Simulation summary

rhombohedral Ti5CN4 [No. 166] by PET-OMat-S (machine-learned potential) -> mean atomic volume 9.7 A^3/atom
Ca2BiTaO6 [I4/m] by DFT (PBE) -> mean atomic volume 14.5 A^3/atom
PtCoCuAl [Pmmm], at 9 GPa by CHGNet 0.3.0 (machine-learned potential) -> mean atomic volume 12.4 A^3/atom
In3AlP4 [R3m], -1% biaxial strain in the (0001) plane by GFN1-xTB (tight binding) -> mean atomic volume 24.8 A^3/atom
tetragonal LaYAl2O6 (lanthanum yttrium aluminum oxide) [No. 123] by DFT (PBE) -> mean atomic volume 10.7 A^3/atom
VS2 [P42/mnm] by DFT (PBEsol) -> mean atomic volume 16.8 A^3/atom
rhombohedral Hf5Si4N [No. 166] by DFT (r2SCAN) -> mean atomic volume 17.3 A^3/atom
orthorhombic Si4CGe3 [No. 38] by PBE+D3(BJ) -> mean atomic volume 18.3 A^3/atom
monoclinic Fe7Co5Ni2 intermetallic [No. 10], +1% biaxial strain in the (001) plane by DFT (PBEsol) -> mean atomic volume 11.1 A^3/atom
tetragonal SrSi2 (strontium silicide) [No. 139] by MACE-MPA-0 (machine-learned potential) -> mean atomic volume 28.1 A^3/atom; vs experiment: SrSi2 (P4332): volume = 23.26 Å³/atom (diffraction)
tetragonal AuCl (gold chloride) [No. 139] by DFT-LDA -> mean atomic volume 19.7 A^3/atom
tetragonal BaPbHf2O6 (barium lead hafnium oxide) [No. 123] by DFT (PBEsol) -> mean atomic volume 14.1 A^3/atom